First-principles data

[DD-RSH-CAM] B2AsP in P3m1, trigonal, superlattice, 3/3 stacking: calculated band gap = 1.52 eV
[DFT-HSE06] Al2GaN3 in I4/mmm, tetragonal, under biaxial strain of -1.6% in the (001) plane: calculated band gap = 4.02 eV; vs experimental value: Al2GaN3 (alloy, P63mc): band gap 4.87 eV (film, optical transmittance and reflectance)
[r²SCAN+D3(BJ)] ordered ZnS0.25Se0.75 in P3m1, trigonal: calculated band gap = 2.03 eV
[DFT-r2SCAN] Zr2Hf in P6/mmm, hexagonal, under biaxial strain of -0.5% in the (0001) plane: calculated band gap = 0.00 eV; vs experimental value: unstrained Zr2Hf (phase not stated): band gap 0 eV (a metal, no gap)
[evGW@r²SCAN] WS2 in P63/mmc, hexagonal, constrained to the WSe2 lattice: calculated band gap = 1.19 eV; vs experimental value: unstrained WS2 (layer-type, P63/mmc): band gap 1.35 eV
[DFT-HSE06] ordered Hf0.5Zr1.5Hg in P4mm, tetragonal: calculated band gap = 0.00 eV
[HISS] SnCr2NiO6 in R3, rhombohedral: calculated band gap = 5.56 eV
[WC] AlScZnSe3Te in P1, triclinic: calculated band gap = 1.12 eV
[AM05] CrB-type ScSi in Cmcm, orthorhombic, under uniaxial strain of -1% in the [010] direction: calculated band gap = 0.00 eV; vs experimental value: unstrained ScSi (Cmcm): band gap 0 eV (metallic, no gap)
[HISS] BiBr3 in C2/m, +1% biaxial strain in the (001) plane, other dimensions held: calculated band gap = 3.75 eV
[HSE12s] Nb3TaC3 in R3m, rhombohedral: calculated band gap = 0.00 eV
[B3PW91] ordered ZnGa0.5Al1.5O4 in R-3m, rhombohedral, under biaxial strain of +2.4% in the (0001) plane: calculated band gap = 5.39 eV